[DFT-LDA] TaNb₃Co₄Si₄ [P-43m]: longitudinal speed of sound in a polycrystal = 6.953 km/s, transverse speed of sound in a polycrystal = 3.887 km/s, elastic Debye temperature = 532.3 K
[PET-OMAD-S (machine-learned potential)] TiVW₂ [F-43m]: longitudinal speed of sound in a polycrystal = 4.597 km/s, transverse speed of sound in a polycrystal = 1.974 km/s, elastic Debye temperature = 269.2 K
[DFT (PBEsol)] InGa₂Sb₂P [Cmc2₁]: longitudinal speed of sound in a polycrystal = 4.198 km/s, transverse speed of sound in a polycrystal = 2.355 km/s, elastic Debye temperature = 259.5 K
[r2SCAN meta-GGA] AlNb₂MoW₂ [C2/m]: longitudinal speed of sound in a polycrystal = 5.208 km/s, transverse speed of sound in a polycrystal = 2.432 km/s, elastic Debye temperature = 321.4 K
[SevenNet-0 (machine-learned potential)] V3PtN [Pm-3m]: longitudinal speed of sound in a polycrystal = 5.869 km/s, transverse speed of sound in a polycrystal = 2.665 km/s, elastic Debye temperature = 385.1 K
[PET-MAD-S 1.6 (machine-learned potential)] Zn₂HfO₄ [Fd-3m]: longitudinal speed of sound in a polycrystal = 5.587 km/s, transverse speed of sound in a polycrystal = 2.615 km/s, elastic Debye temperature = 387.9 K
[MACE-MPA-0 (machine-learned potential)] ScNbCr₄ [F-43m]: longitudinal speed of sound in a polycrystal = 6.022 km/s, transverse speed of sound in a polycrystal = 2.758 km/s, elastic Debye temperature = 379.6 K
[PET-MAD-S 1.6 (machine-learned potential)] LiCdIrH6 [F-43m]: longitudinal speed of sound in a polycrystal = 3.917 km/s, transverse speed of sound in a polycrystal = 1.994 km/s, elastic Debye temperature = 325.8 K
[DFT (PBEsol)] KNa₂H₂F [Amm2]: longitudinal speed of sound in a polycrystal = 5.107 km/s, transverse speed of sound in a polycrystal = 3.034 km/s, elastic Debye temperature = 397.9 K
[DFT (PBEsol)] Fr₂Li₂Hg₂TeSe₃ [C2]: longitudinal speed of sound in a polycrystal = 2.457 km/s, transverse speed of sound in a polycrystal = 1.400 km/s, elastic Debye temperature = 149.9 K
[PET-MAD-S 1.6 (machine-learned potential)] NbIrPb [F-43m]: longitudinal speed of sound in a polycrystal = 4.304 km/s, transverse speed of sound in a polycrystal = 2.143 km/s, elastic Debye temperature = 260.4 K
[DFT (PBEsol)] MgCdZn₂Se₃S [Cm]: longitudinal speed of sound in a polycrystal = 4.320 km/s, transverse speed of sound in a polycrystal = 2.129 km/s, elastic Debye temperature = 247.5 K
[PET-OMAD-S (machine-learned potential)] rock-salt tin arsenide [Fm-3m], at a pressure of 2 GPa: longitudinal speed of sound in a polycrystal = 4.103 km/s, transverse speed of sound in a polycrystal = 2.087 km/s, elastic Debye temperature = 246.0 K; vs experimental value: SnAs (Fm-3m) at ambient pressure: Debye temperature 235 K (calorimetric)
[PET-OMAD-S (machine-learned potential)] InGaAl₂SbAs₃ [Cm]: longitudinal speed of sound in a polycrystal = 4.536 km/s, transverse speed of sound in a polycrystal = 2.524 km/s, elastic Debye temperature = 284.2 K
[DFT (PBEsol)] Sc6Pt4AlGa [C2/m]: longitudinal speed of sound in a polycrystal = 4.425 km/s, transverse speed of sound in a polycrystal = 2.101 km/s, elastic Debye temperature = 266.8 K
[DFT (PBEsol)] RuPd₃Al₄ [Im-3m]: longitudinal speed of sound in a polycrystal = 5.668 km/s, transverse speed of sound in a polycrystal = 2.579 km/s, elastic Debye temperature = 361.1 K
[PET-OMat-S+D3(BJ) (machine-learned potential)] Rb₂PdH₆ [Fm-3m]: longitudinal speed of sound in a polycrystal = 2.854 km/s, transverse speed of sound in a polycrystal = 1.505 km/s, elastic Debye temperature = 196.6 K
[GAM] In₂AlGaTe₄ [Cm] (remark: doubtful: it relaxed to a cell whose proportions differ from the given one's by over 8%): longitudinal speed of sound in a polycrystal = 1.884 km/s, transverse speed of sound in a polycrystal = 1.021 km/s, elastic Debye temperature = 99.94 K
[HSE06 hybrid DFT] Ti8CO [Fm-3m]: longitudinal speed of sound in a polycrystal = 7.777 km/s, transverse speed of sound in a polycrystal = 4.356 km/s, elastic Debye temperature = 592.3 K
[DFT (PBEsol)] Cu₂AlGaI₈ [C2]: longitudinal speed of sound in a polycrystal = 1.972 km/s, transverse speed of sound in a polycrystal = 1.220 km/s, elastic Debye temperature = 121.8 K
[DFT (PBEsol)] Fe₂Pd₃Ni [C2/m]: longitudinal speed of sound in a polycrystal = 5.458 km/s, transverse speed of sound in a polycrystal = 2.843 km/s, elastic Debye temperature = 402.3 K
[DFT (PBEsol)] Sr2Cu2In [Immm]: longitudinal speed of sound in a polycrystal = 3.556 km/s, transverse speed of sound in a polycrystal = 1.926 km/s, elastic Debye temperature = 220.2 K
[r2SCAN meta-GGA] Ti₆PdSn [Pm-3]: longitudinal speed of sound in a polycrystal = 5.836 km/s, transverse speed of sound in a polycrystal = 3.133 km/s, elastic Debye temperature = 405.7 K
[MACE-MPA-0 (machine-learned potential)] Cr₂MoFe [Fm-3m] (remark: not the ground state): longitudinal speed of sound in a polycrystal = 6.506 km/s, transverse speed of sound in a polycrystal = 3.457 km/s, elastic Debye temperature = 489.1 K
[DFT (PBEsol)] BeCdSn2Sb2As2 [Fmm2]: longitudinal speed of sound in a polycrystal = 3.966 km/s, transverse speed of sound in a polycrystal = 2.172 km/s, elastic Debye temperature = 238.6 K
[DFT (PBEsol)] Bi2In2S3O3 [P1]: longitudinal speed of sound in a polycrystal = 3.777 km/s, transverse speed of sound in a polycrystal = 1.793 km/s, elastic Debye temperature = 220.5 K
[DFT (PBEsol)] La₂OTeS [Ima2]: longitudinal speed of sound in a polycrystal = 4.003 km/s, transverse speed of sound in a polycrystal = 1.828 km/s, elastic Debye temperature = 211.0 K
[DFT (PBEsol)] FeWB₄ [Immm]: longitudinal speed of sound in a polycrystal = 6.962 km/s, transverse speed of sound in a polycrystal = 3.673 km/s, elastic Debye temperature = 606.5 K
[DFT (PBEsol)] Ti4CN3 [Amm2]: longitudinal speed of sound in a polycrystal = 9.088 km/s, transverse speed of sound in a polycrystal = 4.922 km/s, elastic Debye temperature = 765.0 K
[r2SCAN meta-GGA] rhodium [R-3m]: longitudinal speed of sound in a polycrystal = 6.048 km/s, transverse speed of sound in a polycrystal = 3.219 km/s, elastic Debye temperature = 446.3 K; vs experimental value: Rh (Fm-3m): longitudinal speed of sound 6 km/s (polycrystal), transverse speed of sound 3.64 km/s (polycrystal), Debye temperature 480 K (low-temperature value)
[SevenNet-0 (machine-learned potential)] Rb₃SeO₄F [P-43m]: longitudinal speed of sound in a polycrystal = 3.351 km/s, transverse speed of sound in a polycrystal = 1.781 km/s, elastic Debye temperature = 211.1 K
[PET-OMat-S (machine-learned potential)] V₂Rh [Fd-3m]: longitudinal speed of sound in a polycrystal = 6.191 km/s, transverse speed of sound in a polycrystal = 3.390 km/s, elastic Debye temperature = 472.6 K